We ran SevenNet-l3i5 (machine-learned potential) on rhombohedral WSe3O12 (R-3, rhombohedral) and found that its atomic volume is 10.6 Å3/atom.

When a (10-11)-oriented surface of corundum-type divanadium trioxide (R-3c, rhombohedral) (6.0 Å thick film) is calculated with HSE12, the largest single-site spin moment (m_max) is 1.692 μ_B.

We ran r2SCAN+D3(BJ) on a W(Mo) center in tetragonal SnMoO4 (I4_1md, tetragonal) (substitution level 1/4) (remark: not the ground state; doubtful: the average over energy may be far from the value at the Fermi level itself, and can even change the other way) and found that its density of states N(E) averaged over approximately E_F ± 0.4 eV is 0.124 states/eV per atom.

When a B(i)^0 center in tetragonal trititanium aluminide (Ti3Al) (I4/mmm, tetragonal) (36 atoms/cell) is calculated with DFT-HSE06, the density of states N(E) averaged over approximately E_F ± 0.4 eV is 0.638 states/eV per atom.

We ran DFT-r2SCAN on a Ta(Nb) center in rhombohedral ZrNb3O6 (R-3, rhombohedral) (substitution level 1/12) and found that its calculated max. energy gap near E_F is 1.200 eV and its calculated ε(lowest unoccupied) − ε(highest occupied) is 1.200 eV.

We ran r2SCAN+SOC on monoclinic La2Ir2Al3 (C2/m, monoclinic) and found that its density of states N(E) averaged over approximately E_F ± 0.4 eV is 0.559 states/eV per atom.

We ran DFT-r2SCAN on a slab model of the (10-10) surface of TiCu2 (thickness ≈ 7 Å) and found that its electron work function is 4.85 eV.

When tetragonal NaMgSb (P4/nmm, tetragonal) is calculated with DFT-PBEsol, the calculated max. energy gap near E_F is 1.006 eV and the calculated ε(lowest unoccupied) − ε(highest occupied) is 1.006 eV.

When Si substituting for Al in LaAg3Al2 (P6/mmm) (1 in 12) is calculated with DFT-PBEsol, the density of states N(E) averaged over approximately E_F ± 0.4 eV is 0.574 states/eV per atom.

We ran MACE-MPA-0 (machine-learned potential) on Ba2MgGa7 (P-4m2) and found that its Hill shear modulus is 27.36 GPa, its Hill-averaged Young's modulus is 67.57 GPa, its C11 is 73.46 GPa, its C12 is 21.10 GPa, its C13 is 31.71 GPa and its C33 is 66.62 GPa.

When monoclinic In5P4Sb (Cm, monoclinic) is calculated with DFT-HSE06, the separation of the closest pair of atoms is 2.550 Å.

When monoclinic Ga2AlAsSb2 (Cm, monoclinic) is calculated with DFT-HSE06, the calculated max. energy gap near E_F is 1.009 eV and the calculated ε(lowest unoccupied) − ε(highest occupied) is 1.009 eV.

When the (010) surface of Fe5Ga (C2/m) (8.0 Å film) is calculated with DFT-HSE06, the calculated band gap is 0.00 eV.

When monoclinic MgZn3Se2TeS (Cm, monoclinic) is calculated with rev-vdW-DF2 (remark: doubtful: it includes the strain energy of another functional's geometry), the ΔE_mix vs. Cmm2 MgZn3Se2Te2 and Cmm2 MgZn3Se2S2 is 15.14 meV atom⁻¹.

We ran r2SCAN+rVV10 on the (010) surface of CoAsS (Pca21) (16.5 Å film) and found that its E_surf is 1.68 J m-2.

When tetragonal NiBiO4 (I4_1md, tetragonal) is calculated with DFT-r2SCAN, the atomic volume is 11.6 Å3/atom.

When a Zr(Hf) center in rhombohedral HfNb3WC5 (R3m, rhombohedral) (substitution level 1/4) is calculated with r2SCAN+D3(BJ)-ATM+SOC (remark: doubtful: it includes the strain energy of another functional's geometry), the ΔE_sub is 0.10 eV.

When a Cl(O) center (next to 2 Al, 1 Fe and 1 Mg) in orthorhombic MgFeAlO4 (Imma, orthorhombic) (substitution level 1/16) is calculated with DFT (LDA), the calculated max. energy gap near E_F is 0.948 eV and the calculated ε(lowest unoccupied) − ε(highest occupied) is 0.000 eV.

When orthorhombic silicon(IV) sulfide (SiS2) (Pna2_1, orthorhombic) is calculated with GAM, the atomic volume is 22.6 Å3/atom. Experiment gives SiS2 (I-42d) a volume of 21.34 Å³/atom (diffraction).

When TiRh2Fe (C2/m) is calculated with BLYP, the density of states N(E) averaged over approximately E_F ± 0.4 eV is 1.105 states/eV per atom, the spin polarization near the Fermi level is -21.78 % and the largest single-site spin moment (m_max) is 2.395 μ_B.

We ran revTPSS on a Mn(Mg) center (next to 5 Au, 3 In and 6 Mg) in rhombohedral Mg4Au3In (R-3m, rhombohedral) (with 25% manganese) and found that its density of states N(E) averaged over approximately E_F ± 0.4 eV is 0.361 states/eV per atom, its spin polarization near the Fermi level is -17.28 %, its total magnetic moment per cell is 3.86 μ_B and its largest single-site spin moment (m_max) is 3.841 μ_B.

We ran DFT-HSE06 on NaLiTiTeO6 (R3) and found that its calculated band gap is 4.63 eV.

We ran r2SCAN+rVV10 on a Cr(Y) center in wakefieldite (yttrium vanadate) (substitution level 1/8) and found that its total magnetic moment per cell is 3 μ_B and its largest single-site spin moment (m_max) is 2.583 μ_B.

When the (11-20) surface of MgAgCl3 (R-3) (6.5 Å film) is calculated with r2SCAN+D4, the E_surf is 0.34 J m-2.